{"formula": "Ga2BiPO8", "sg": "Cmmm", "xc": "PBEsol", "remark": "doubtful: differences from other cells or methods may come from unequal k-meshes, smearings or other settings", "lowest ω_opt(Γ) (< 0 if imaginary) [1/cm]": 92.41}
{"formula": "monoclinic GaVO₄", "sg": "P2/c", "xc": "HSE06", "V-site bond length averaged over the 6 nearest neighbours [Å]": 1.875}
{"formula": "monoclinic Ag₂Al₂STeSe₂", "sg": "C2", "xc": "HSE06", "highest Γ-point phonon frequency of the simulation cell [1/cm]": 412.8, "ΔH_mix relative to Ag₂Al₂STe₃ (C2) and Ag₂Al₂SSe₃ (C2) [meV/atom]": 5.975}
{"formula": "monoclinic Rb₄HCl₂Br", "sg": "P2/m", "case": "uniaxially strained by +1% along [100], zero transverse strain", "xc": "PBEsol", "theoretical E_g^dir [eV]": 3.635}
{"formula": "MgPt2In", "sg": "P4/mmm", "xc": "r2SCAN", "phonon-limited in-plane resistivity ρ_ab at 300 K [μΩ-cm]": 5.156, "c-axis electron-phonon resistivity at 300 K [μΩ-cm]": 2.658, "λ_ep": 0.177, "conduction-electron mean free path at 300 K [nm]": 34.63}
{"formula": "HP3-SiS₂", "xc": "PET-OMAD-S (machine-learned potential)", "Hill-averaged shear modulus G_H [GPa]": 14.91, "Hill-averaged Young's modulus [GPa]": 37.01, "elastic stiffness c11 [GPa]": 49.48, "elastic stiffness c12 [GPa]": -5.25, "elastic stiffness c13 [GPa]": 26.57, "elastic stiffness c33 [GPa]": 46.02}
{"formula": "monoclinic AgInTe₂O₈", "sg": "C2/m", "case": "under biaxial strain of +1.5% in the (001) plane", "xc": "HSE06", "theoretical energy band gap [eV]": 1.9}
{"formula": "NiNb2O6", "sg": "C2/m", "xc": "r2SCAN", "remark": "doubtful", "electron effective mass m* [m_0]": 4.61}
{"formula": "GaAl4As4Sb", "sg": "I-4m2", "xc": "GFN1-xTB (tight binding)", "lowest ω_opt(Γ) (< 0 if imaginary) [1/cm]": -29.75}
{"formula": "TaNTe", "sg": "R-3m", "xc": "optPBE-vdW", "theoretical energy band gap [eV]": 0.0}
{"formula": "monoclinic FeCoSi₂", "sg": "C2/m", "xc": "optPBE-vdW", "V/N [Å3/atom]": 11}
{"formula": "Ba2SrSO6", "sg": "Fm-3m", "xc": "LDA", "compression modulus [GPa]": 138}
{"formula": "beta-Ga₂Se₃", "case": "under biaxial strain of +1.6% in the (001) plane", "xc": "PET-OMAD-S+D3(BJ) (machine-learned potential)", "strain energy per atom [meV/atom]": 3.157, "average in-plane stress (tensile positive) [GPa]": 1.325}
{"formula": "PtCu2Al", "sg": "I-4m2", "case": "on the lattice of PtNi2Al", "xc": "HSE06", "average DOS within approximately ±0.2 eV of the Fermi level [states/eV per atom]": 0.280, "⟨v_F⟩ [10⁵ m/s]": 10.41}
{"formula": "orthorhombic Ga₃PAsBi", "sg": "Imm2", "case": "same cell size and shape as Ga₃PAsSb", "xc": "HSE06", "theoretical E_g^dir [eV]": 0.535}
{"formula": "orthorhombic Ta₃Al₅", "sg": "Fmm2", "xc": "OFR2", "average DOS within approximately ±0.2 eV of the Fermi level [states/eV per atom]": 0.606}
{"formula": "hexagonal LaPtSn", "sg": "P-6m2", "observed": "LaPtSn (Pnma): volume 23.63 Å³/atom (diffraction)", "xc": "rMS-RPBEl", "V/N [Å3/atom]": 25}
{"formula": "monoclinic ZnN₆", "sg": "C2", "case": "under uniaxial strain of +2% in the [100] direction", "xc": "PBEsol", "theoretical E_g^dir [eV]": 3.444}
{"formula": "tetragonal CuRh₄Ti₅", "sg": "P4/mmm", "xc": "PET-OMat-S (machine-learned potential)", "V/N [Å3/atom]": 15}
{"formula": "monoclinic In₅AlNP₅", "sg": "Cm", "xc": "r2SCAN", "a [Å]": 20.91, "unit cell dimension b [Å]": 4.011, "lattice parameter c [Å]": 6.961, "ρ [g cm⁻³]": 4.644, "mean nearest-neighbour distance [Å]": 2.362, "conventional-cell β [degrees]": 109.4}
{"formula": "SrPdO3", "sg": "P63mc", "xc": "PBEsol", "electron effective mass m* [m_0]": 1.80}
{"formula": "ZrTa3Si2", "sg": "Fmm2", "xc": "r2SCAN", "theoretical energy band gap [eV]": 0.0}
{"formula": "hexagonal CuInBi", "sg": "P6₃mc", "case": "same cell size and shape as AuInBi", "xc": "HSE06", "lowest ω_opt(Γ) (< 0 if imaginary) [1/cm]": 13.72}
{"formula": "orthorhombic MoTaW₄", "sg": "Cmmm", "xc": "EAM (force field)", "V/N [Å3/atom]": 16}
{"formula": "Ni6Cu2C", "sg": "Fm-3m", "xc": "PET-OMat-S (machine-learned potential)", "V/N [Å3/atom]": 11}
{"formula": "trigonal IrCu₂", "sg": "P-3m1", "xc": "BEEF-vdW", "formation energy from the elements [eV atom⁻¹]": 0.1}
{"formula": "hexagonal SrTe", "sg": "P6₃/mmc", "case": "under an applied pressure of 1.5 GPa", "xc": "LDA", "remark": "without LO-TO splitting", "highest-frequency Γ mode without LO–TO splitting [1/cm]": 175}
{"formula": "C11b Ti₂Pd", "case": "under uniaxial strain of -2.25% in the [100] direction", "xc": "HSE06", "remark": "without LO-TO splitting", "highest-frequency Γ mode without LO–TO splitting [1/cm]": 331}
{"formula": "orthorhombic ordered Hg₀.₅Zn₀.₅S", "sg": "Pna2₁", "case": "under biaxial strain of +1% in the (001) plane", "xc": "PBEsol", "lowest ω_opt(Γ) (< 0 if imaginary) [1/cm]": 31.26}
{"formula": "tetragonal InScCu₂O₂Te₂", "sg": "P4mm", "case": "under an applied pressure of 15 GPa", "xc": "MS0", "average DOS within approximately ±0.2 eV of the Fermi level [states/eV per atom]": 0.182}
{"formula": "orthorhombic Zn₂Cd₂SSeTe₂", "sg": "Fmm2", "xc": "LDA", "highest Γ-point phonon frequency of the simulation cell [1/cm]": 281.7}
{"formula": "K2Lu4TaNbO12", "sg": "Cm", "xc": "PBE0+SOC", "ΔH_mix relative to KLu₂NbO₆ (C2/m) and KLu₂TaO₆ (C2/m) [meV/atom]": 0.013}